{"formula": "Pd5Ru4", "sg": "I4/mmm, tetragonal", "xc": "r2SCAN", "D_calc [g/cm3]": 12.07, "⟨dNN⟩ [Å]": 2.613, "unit cell dimension a [Å]": 8.221, "lattice parameter c [Å]": 3.812, "mean bond length between the Pd site and its 12 nearest neighbours [Å]": 2.751}
{"formula": "C9H8ClNO3", "sg": "P-1", "case": "at 6 GPa", "xc": "optB86b-vdW", "calculated electronic band gap [eV]": 2.6}
{"formula": "BaSiN2", "sg": "I-42d", "xc": "PBEsol+D3(BJ)", "atomic volume [Å³/atom]": 14, "expt.": "BaSiN2 (Cmce): volume 15.09 Å³/atom (150 K, diffraction)"}
{"formula": "KO6RbU2", "sg": "Fm-3m, cubic", "case": "+3% uniaxial strain along [111]", "xc": "r2SCAN", "largest local spin magnetic moment μ_spin [Bohr magnetons]": 1.086, "optical transition energy (median) [eV]": 7.037, "strain energy [meV per atom]": 6.246, "axial stress under uniaxial loading (tensile positive) [GPa]": 4.323}
{"formula": "Mn7Os", "sg": "I4/mmm, tetragonal", "xc": "PBEsol", "magnetic moment [Bohr magnetons per atom]": 0.1}
{"formula": "Co3Cu3Sn2", "sg": "Pmmm, orthorhombic", "xc": "PBEsol", "atomic volume [Å³/atom]": 13}
{"formula": "H16O4P2Si6", "sg": "P-1, triclinic", "xc": "vdW-DF-cx", "calculated direct gap Eg,dir [eV]": 3.660}
{"formula": "rubidium dibromoiodate", "sg": "R-3m, rhombohedral", "xc": "PBEsol", "c44 [GPa]": 0.03}
{"formula": "Co2Ir12Ni", "sg": "I4/m, tetragonal", "xc": "MACE-MPA-0 (machine-learned potential)", "atomic volume [Å³/atom]": 14}
{"formula": "MnPd3Ti4", "sg": "P4/mmm, tetragonal", "xc": "BEEF-vdW", "heat of formation [eV/atom]": -0.5}
{"formula": "stannite CdCu2SiTe4", "xc": "r2SCAN", "c13 [GPa]": 46.40, "c33 [GPa]": 70.62, "c44 [GPa]": 33.17, "Poisson's ratio (Voigt–Reuss–Hill average)": 0.315, "polycrystalline longitudinal elastic wave velocity vl [km s⁻¹]": 3.931, "isotropic aggregate VS [km s⁻¹]": 2.044}
{"formula": "C2H4N2O2", "sg": "P21/c, monoclinic", "case": "at 1.5 GPa", "xc": "r²SCAN+D3(BJ)", "average electron effective mass [m_e]": 1.16}